{"compound": "Mg2Al2Te2Se3", "space_group": "C2/m", "method": "rev-vdW-DF2", "average volume per atom [A^3/atom]": 26}
{"compound": "AsGa4InSb4", "space_group": "Cm", "system": "neutral Ga vacancy (VGa) (site 2 of 4), 30-atom host supercell", "method": "DFT-PBEsol", "remark": "doubtful", "net spin magnetic moment per cell [μB]": 0.193, "largest local spin magnetic moment μ_spin [μB]": 0.017}
{"compound": "BeGeN2", "space_group": "Pna21", "system": "(100) surface, 5.1 Å film", "method": "HISS", "calculated lowest direct bandgap [eV]": 3.985, "expt.": "bulk BeGeN2 (Pmc21): band gap 4.9 eV (powder, diffuse reflectance)"}
{"compound": "GeNi6Sc4Si", "space_group": "P-3m1", "method": "TM", "remark": "doubtful: it includes the strain energy of another functional's geometry", "formation energy [eV per atom]": -0.7}
{"compound": "Ru6Ta5Zr", "space_group": "P2/m", "system": "(0 0 1)-oriented surface, 6.8-Å-thick slab", "method": "DFT-HSE06", "calculated band gap [eV]": 0.0}
{"compound": "scandium monosilicate (Sc2SiO5)", "space_group": "I41/amd", "system": "neutral O vacancy (VO) (4-fold site), 32-atom host supercell", "method": "BEEF-vdW", "remark": "doubtful: the moment doesn't fit the electron count, so bands are partly filled on this k-mesh", "calculated largest gap near EF [eV]": 2.107, "calculated E_gap (HOMO-LUMO) [eV]": 0.000}
{"compound": "Hf2Ta3VC6", "space_group": "C2/m", "system": "(100) surface, 14.1 Å film", "method": "HSE12s", "remark": "doubtful: it includes the strain energy of another functional's geometry", "surface formation energy [J/m2]": 3.8}
{"compound": "As2Ga3InP2", "space_group": "Amm2", "system": "neutral interstitial Li (Li_i), 32-atom supercell, referenced to the pure elements", "method": "DFT-r2SCAN", "formation enthalpy [eV]": 0.4}
{"compound": "AgCaPdZn", "space_group": "R3m", "system": "(11-20)-oriented surface, 4.4-Å-thick slab", "method": "DFT-HSE06", "calculated band gap [eV]": 0.0}
{"compound": "α-O4Sr2V", "system": "P substitutional on O (P_O) (next to 1 V), 1 in every 20 substituted", "method": "DFT-r2SCAN", "density of states N(E) averaged over approximately EF ± 0.4 eV [states/eV per atom]": 0.242, "spin polarisation in the vicinity of the Fermi level [%]": 89.95, "net spin magnetic moment per cell [μB]": 3.985, "largest local spin magnetic moment μ_spin [μB]": 0.760}
{"compound": "SrCaO2", "space_group": "P4/mmm", "system": "(110) surface, 7.4 Å film", "method": "r²SCAN+D3(BJ)-ATM", "EA [eV]": 0.9}
{"compound": "Ca3Ge6Ni2PdPt3", "space_group": "F222", "method": "DFT-HSE06", "remark": "doubtful: it includes the strain energy of another functional's geometry", "formation energy [eV per atom]": -0.7}
{"compound": "Y6SiC2I6", "space_group": "C2/m", "method": "HSE06+D3(BJ)", "remark": "doubtful: it includes the strain energy of another functional's geometry", "formation energy [eV per atom]": -1.4}
{"compound": "Na2AuSn3", "space_group": "P63/mmc", "system": "neutral Sn-on-Au antisite, 24-atom cell, from the pure elements", "method": "PET-OMAD-S (machine-learned potential)", "formation enthalpy [eV]": 0.8}
{"compound": "Hf2PtS3Se3", "space_group": "Cm", "system": "atomically thin sheet, 2-layer slab", "method": "HISS", "calculated lowest direct bandgap [eV]": 1.876, "directional harmonic mean hole mass ⟨1/mh*⟩⁻¹ [m_e]": 0.323}
{"compound": "Pb3Se5Sn2", "space_group": "R-3m", "system": "(11-20)-oriented surface, 8.5-Å-thick slab", "method": "DFT-r2SCAN", "surface formation energy [J/m2]": 0.2}
{"compound": "Al3As3In2P2", "space_group": "Imm2", "method": "DD-RSH-CAM", "calculated largest gap near EF [eV]": 1.783, "calculated E_gap (HOMO-LUMO) [eV]": 1.783}
{"compound": "RuYZn2", "space_group": "I4/mmm", "system": "neutral Zn vacancy (VZn), 32-atom host supercell", "method": "r²SCAN+rVV10", "density of states N(E) averaged over approximately EF ± 0.4 eV [states/eV per atom]": 0.366}
{"compound": "Pb5STe4", "space_group": "Immm", "method": "DFT-r2SCAN", "remark": "doubtful", "average electron effective mass [m_e]": 0.18}
{"compound": "ScAuGa", "space_group": "P31m", "system": "Ni substituting for Au (next to 6 Ga and 3 Sc), 1 in 9", "method": "DFT-PBEsol", "energy of substitution [eV]": 0.0}
{"compound": "Ba2LaO6Ta", "space_group": "R-3", "system": "Ca substitutional on La (CaLa), 1 in every 4 substituted", "method": "DFT-r2SCAN", "lattice constant a [angstrom]": 6.113, "c-axis length [angstrom]": 14.80, "average distance from the dopant site to its 6 nearest neighbors [angstrom]": 2.324, "change in average atomic volume [%]": -1.415}
{"compound": "BaO6SrWZn", "space_group": "F-43m", "system": "neutral Zn-on-Sr antisite (ZnSr), 40-atom supercell, referenced to the pure elements", "method": "DFT (LDA)", "remark": "doubtful: it includes the strain energy of another functional's geometry", "formation enthalpy [eV]": 7.7}
{"compound": "Ga5HfIr", "space_group": "P4/mmm", "method": "SevenNet-l3i5 (machine-learned potential)", "remark": "doubtful: it relaxed to a cell whose proportions differ from the given one's by over 8%", "B0 [GPa]": 107}
{"compound": "KNaRbSb", "space_group": "F-43m", "system": "P substitutional on Sb (PSb), 1 in every 8 substituted", "method": "DFT-r2SCAN", "energy of substitution [eV]": 1.0}